{"compound": "tetragonal Ba2NbTiO6", "space_group": "#123", "system": "-1% biaxial strain in the (110) plane", "method": "PBEsol", "volume [Å³/atom]": 13.0}
{"compound": "tetragonal ordered Ba0.5Sr0.5TiO3", "space_group": "#107", "system": "+1.5% uniaxial strain along [100]", "method": "PBEsol", "volume [Å³/atom]": 12.3}
{"compound": "ferroelectric LiTaO3", "system": "-1% uniaxial strain along [11-20]", "experiment": "unstrained LiTaO3 (R3c): smallest direct gap = 4.9 eV (298 K)", "method": "LDA", "calculated smallest direct gap [eV]": 3.724}
{"compound": "hexagonal NdIr3B2", "space_group": "#191", "system": "-1.2% uniaxial strain along [11-20]", "method": "LDA", "magnetic moment [μB/atom]": 0.55}
{"compound": "TiO2", "space_group": "Pca21", "system": "at 10 GPa", "method": "PBEsol", "remark": "doubtful: it includes the strain energy of another functional's geometry", "enthalpy relative to the P21/c structure [meV/atom]": 30.33}
{"compound": "cubic Mn3O4", "experiment": "Mn3O4 (I41/amd): volume = 11.21 Å³/atom (diffraction)", "method": "PBEsol", "volume [Å³/atom]": 10.5}
{"compound": "TaWTe4", "system": "atomically thin sheet, -2% biaxial strain in its plane", "method": "MS2", "work function [eV]": 4.94}
{"compound": "In5SbSe9", "system": "atomically thin sheet, on the lattice of Bi5SbSe9", "method": "PBEsol", "mean distance to the nearest neighbour [Å]": 2.670, "height between the outermost atoms [Å]": 6.552, "mean distance from the In site to its 6 nearest neighbours [Å]": 2.862}
{"compound": "B2 MnRh", "system": "+2% biaxial strain in the (001) plane, other dimensions held", "method": "PBEsol", "calculated band gap [eV]": 0.00}
{"compound": "Zr2PtSe6", "system": "atomically thin sheet, on the lattice of HfZr2Se6", "method": "PBE", "electron affinity [eV]": 4.91}
{"compound": "rhombohedral Bi2RuFeO6", "space_group": "#146", "system": "+1.6% uniaxial strain along [0001], other dimensions held", "method": "MACE-MPA-0 (machine-learned potential)", "energy relative to the unstrained cell [meV/atom]": 1.228, "uniaxial stress, positive in tension [GPa]": 1.827}
{"compound": "hexagonal NaGeN", "space_group": "#186", "method": "PW91", "remark": "doubtful: it includes the strain energy of another functional's geometry", "formation energy [eV/atom]": -0.17}
{"compound": "rhombohedral CdCl2", "space_group": "#166", "system": "+1% uniaxial strain along [11-20]", "experiment": "unstrained CdCl2 (R-3m): volume = 24.94 Å³/atom (diffraction)", "method": "PET-OMat-S+D3(BJ) (machine-learned potential)", "volume [Å³/atom]": 25.3}
{"compound": "SnSi3C4", "space_group": "P-43m", "system": "-1.6% uniaxial strain along [111]", "method": "PBE", "calculated smallest direct gap [eV]": 1.743}
{"compound": "tetragonal NaBiTi2O6", "space_group": "#121", "method": "PBEsol", "volume [Å³/atom]": 11.3}
{"compound": "Mg2AsH", "space_group": "P4/mmm", "method": "r2SCAN", "volume [Å³/atom]": 16.1}
{"compound": "Si2CGe", "space_group": "Pm", "method": "PET-OMat-S (machine-learned potential)", "volume [Å³/atom]": 16.3}
{"compound": "tetragonal SrAl2TiO6", "space_group": "#123", "method": "GW (G₀W₀@PBE)", "calculated band gap [eV]": 1.21}
{"compound": "trigonal Pt2Al3", "space_group": "#164", "system": "-2.4% biaxial strain in the (0001) plane, other dimensions held", "method": "MACE-MPA-0 (machine-learned potential)", "energy relative to the unstrained cell [meV/atom]": 22.09, "mean in-plane stress, positive in tension [GPa]": -9.768}
{"compound": "R8 Si", "space_group": "R-3", "method": "PBE", "elastic constant C44 [GPa]": 61.37}
{"compound": "tetragonal LiInSe2", "space_group": "#140", "method": "PET-OMAD-S (machine-learned potential)", "formation energy [eV/atom]": -0.71}
{"compound": "rhombohedral ordered MgSn0.5Ge0.5O3", "space_group": "#146", "method": "PBEsol", "hole mass (harmonic mean over directions) [m_e]": 1.895}
{"compound": "Rb2WO4", "space_group": "C2/m", "system": "+1.5% biaxial strain in the (001) plane", "method": "PBE", "calculated smallest direct gap [eV]": 4.811}
{"compound": "hexagonal InVP2Br2", "space_group": "#187", "system": "-1% biaxial strain in the (0001) plane", "method": "LDA", "density of states within about 0.2 eV of the Fermi level [states/eV per atom]": 0.565, "energy relative to the unstrained cell [meV/atom]": 1.880, "mean in-plane stress, positive in tension [GPa]": -1.402}